Calculated properties

We ran PBE on orthorhombic VTaO<sub>4</sub> (Cmmm) and found that its mean atomic volume is 11.3 Å³ per atom.

When orthorhombic HfO<sub>2</sub> (Pca2<sub>1</sub>) is calculated with r²SCAN, the mean atomic volume is 11.1 Å³ per atom. In experiments on HfO2 (P21/c), the volume is 11.53 Å³/atom (diffraction).

When KLaTcO4 (P4/nmm) is calculated with r²SCAN, the mean atomic volume is 15.2 Å³ per atom.

We ran HSEsol on monoclinic ordered RbAlSe<sub>1.5</sub>S<sub>0.5</sub> (C2/c) and found that its mean atomic volume is 28.4 Å³ per atom.

We ran PBE on orthorhombic Sr<sub>2</sub>GeO<sub>4</sub> (Fddd) and found that its mean atomic volume is 16.5 Å³ per atom.

When hexagonal AlFe<sub>3</sub>Ti<sub>2</sub> (P6<sub>3</sub>/mmc) is calculated with r²SCAN, the mean atomic volume is 13.5 Å³ per atom.

When TbPd2Si2 (I4/mmm) is calculated with PBE, the mean atomic volume is 17.3 Å³ per atom. Measurements on TbPd2Si2 (I4/mmm) find a volume of 16.34 Å³/atom (diffraction).

We ran r²SCAN on CeW2B6 (Immm) and found that its mean atomic volume is 10.5 Å³ per atom.

When triclinic Fe<sub>4</sub>Sr<sub>3</sub>Li<sub>3</sub>N<sub>6</sub> (P1) is calculated with PBE, the mean atomic volume is 15.0 Å³ per atom.

We ran r²SCAN on tetragonal Cu<sub>5</sub>Pt<sub>2</sub>Ir<sub>8</sub>Zr<sub>5</sub> (P4/m) and found that its mean atomic volume is 15.1 Å³ per atom.

When GeSiO4 (P-421m) is calculated with r²SCANh, the mean atomic volume is 15.4 Å³ per atom.

We ran r²SCAN+rVV10 on RbAsF6 (R-3) and found that its mean atomic volume is 14.3 Å³ per atom.